DFT results

Q: What does PET-OMAD-S (machine-learned potential) give for spinel zinc indate (space group Fd-3m, cubic) (uniaxially strained by -1% along [110])?
A: The average volume per atom is 12.7 Å³ per atom.

Task: estimate the PBE result for LaNi2Si2 (space group I4/mmm).
Answer: DOS within ~0.2 eV of EF 0.753 states/eV per atom

Q: What does PBE give for niobium(IV) carbide (space group F-43m, cubic)?
A: The average volume per atom is 14.2 Å³ per atom.
In the lab, NbC (Fm-3m) shows a volume of 11.16 Å³/atom (diffraction).

Q: What does PET-OMAD-S (machine-learned potential) give for zirconium mononitride (space group P6_3/mmc, hexagonal) (+3% biaxial strain parallel to (0001)) (remark: without LO-TO splitting)?
A: The highest Γ-point phonon frequency is 627 1/cm.

Q: What does PET-MAD-S 1.6 (machine-learned potential) give for GeHf5N8 (space group R-3m, rhombohedral)?
A: The average volume per atom is 12.6 Å³ per atom.

Q: What does PBE+SOC give for NiCu5Al2 (space group R-3m) (on the lattice of AgCu5Al2)?
A: The DOS within ~0.2 eV of EF is 0.349 states/eV per atom.

Task: estimate the PBE result for HfTaCN (space group P3m1).
Answer: DOS within ~0.2 eV of EF 0.691 states/eV per atom and mean Fermi speed 3.120 10⁵ m/s

Q: What does CHGNet 0.3.0 (machine-learned potential) give for a 2D slab of Mo2S3Se (both in-plane lattice constants changed by -1.6%)?
A: The wavenumber of the lowest-lying optical phonon at the Brillouin zone centre (negative if imaginary) is 114.0 1/cm.

Q: What does PBEsol give for AlGaIn4Sb6 (space group Cm, monoclinic)?
A: The theoretical density is 5.449 g/cm^3, the nearest-neighbor distance averaged over all atoms is 2.746 Å, the a-axis lattice constant is 19.68 Å, the cell parameter along the b axis is 4.524 Å, the cell length c is 9.048 Å and the β (conventional cell) is 103.3 °.

Task: estimate the r2SCAN result for N2TaTi (space group Imm2, orthorhombic) (remark: doubtful: it includes the strain energy of another functional's geometry).
Answer: E_form -1.47 eV atom⁻¹

Task: estimate the PBE result for Cu2GaO4Sc (space group P312, trigonal).
Answer: CBM effective mass 0.59 m_e

Task: estimate the r2SCAN result for Ge7Si (space group P-43m, cubic) (-1% biaxial strain parallel to (110)).
Answer: energy relative to the unstrained structure 2.408 meV per atom and mean in-plane stress (negative in compression) -1.841 GPa

Q: What does PET-OMat-S (machine-learned potential) give for HfNbO4 (space group R-3m, rhombohedral) (-1% biaxial strain parallel to (0001))?
A: The energy relative to the unstrained structure is 2.570 meV per atom and the mean in-plane stress (negative in compression) is -3.828 GPa.

Task: estimate the GW (G₀W₀@PBE) result for cubic strontium titanium oxide (space group Pm-3m, cubic).
Answer: theoretical min. direct gap 3.641 eV
When it is measured, the smallest direct gap is 3.75 eV (cubic perovskite).

Task: estimate the PBE result for calcite-type aluminium orthoborate.
Answer: wavenumber of the lowest-lying optical phonon at the Brillouin zone centre (negative if imaginary) 304.6 1/cm, average high-frequency dielectric constant 3.215, static refractive index n(0) averaged over directions 1.793 and birefringence (ne − no) -0.085

Q: What does LDA give for AgAlCl6K2 (space group Fm-3m, cubic) (remark: doubtful)?
A: The hole effective mass (harmonic mean over directions) is 0.991 m_e.

Task: estimate the Stillinger-Weber (force field) result for zinc-blende ZnS (space group F-43m).
Answer: energy relative to the P63mc phase -0.03 meV per atom

Task: estimate the PBE result for a 2D slab of Bi2Sb2SeTe5 (remark: doubtful: it includes the strain energy of another functional's geometry).
Answer: E_form -0.18 eV atom⁻¹

Q: What does GFN1-xTB (tight binding) give for MoSSe (space group P-3m1) (-4.5% biaxial strain in the (0001) plane) (remark: doubtful: it relaxed to a cell whose proportions differ from the given one's by over 8%; without LO-TO splitting)?
A: The highest Γ-point phonon frequency is 387 1/cm.
In experiments on MoSSe (P3m1), the highest zone-centre phonon is 442 cm⁻¹ (film, 1 layer, 10 K, Raman).

Task: estimate the PBE result for lead difluoride (space group P4_12_12, tetragonal).
Answer: average volume per atom 20.3 Å³ per atom
As measured, PbF2 (Fm-3m) has a volume of 17.38 Å³/atom (diffraction).

Task: estimate the PBE+D3 result for In2PAs (space group P-4m2) (remark: doubtful: the gap is so narrow that the bands may be crossed or inverted).
Answer: theoretical min. direct gap 0.030 eV

Task: estimate the LDA result for CoTi (space group Pm-3m, cubic) (remark: doubtful: it includes the strain energy of another functional's geometry).
Answer: E_form -0.42 eV atom⁻¹
Experimentally, it has a formation enthalpy of -82.6 kJ/mol (298 K, direct synthesis calorimetry).

Q: What does PBE give for CdMnTe2 (space group P-3m1) (remark: not the ground state)?
A: The magnetization M is 1.22 μ_B/atom.

Q: What does PBE give for AlGa2N4Sc (space group P4mm, tetragonal)?
A: The average volume per atom is 10.0 Å³ per atom.

Task: estimate the HSE06 result for CdHg2Se3 (space group Cm).
Answer: theoretical band gap 0.38 eV

Q: What does PBEsol give for AuMn2NiSb2 (space group R3m, rhombohedral) (P = 2 GPa)?
A: The average volume per atom is 18.5 Å³ per atom.

Task: estimate the LAK result for Al3Ga3N4P2 (space group Cm, monoclinic).
Answer: theoretical band gap 0.28 eV

Q: What does MACE-MPA-0+D3(BJ) (machine-learned potential) give for Al2SSe (space group P-3m1, trigonal)?
A: The E_form is -0.77 eV atom⁻¹.

Q: What does PBEsol+U give for Bi2FeO6Sc (space group R3, rhombohedral) (-1% biaxial strain parallel to (0001))?
A: The magnetization M is 0.50 μ_B/atom.

Task: estimate the PBE result for Al3As2P (space group Imm2, orthorhombic) (P = 6 GPa) (remark: without LO-TO splitting).
Answer: highest Γ-point phonon frequency 450 1/cm

Task: estimate the BLYP result for LaGaO3 (space group I4/mcm) (on the lattice of LaAlO3).
Answer: theoretical min. direct gap 3.918 eV
Experiment gives unstrained LaGaO3 (Pnma) a band gap of 4.4 eV.

Task: estimate the PBEsol result for N2VZr (space group P4/mmm, tetragonal).
Answer: E_form -1.41 eV atom⁻¹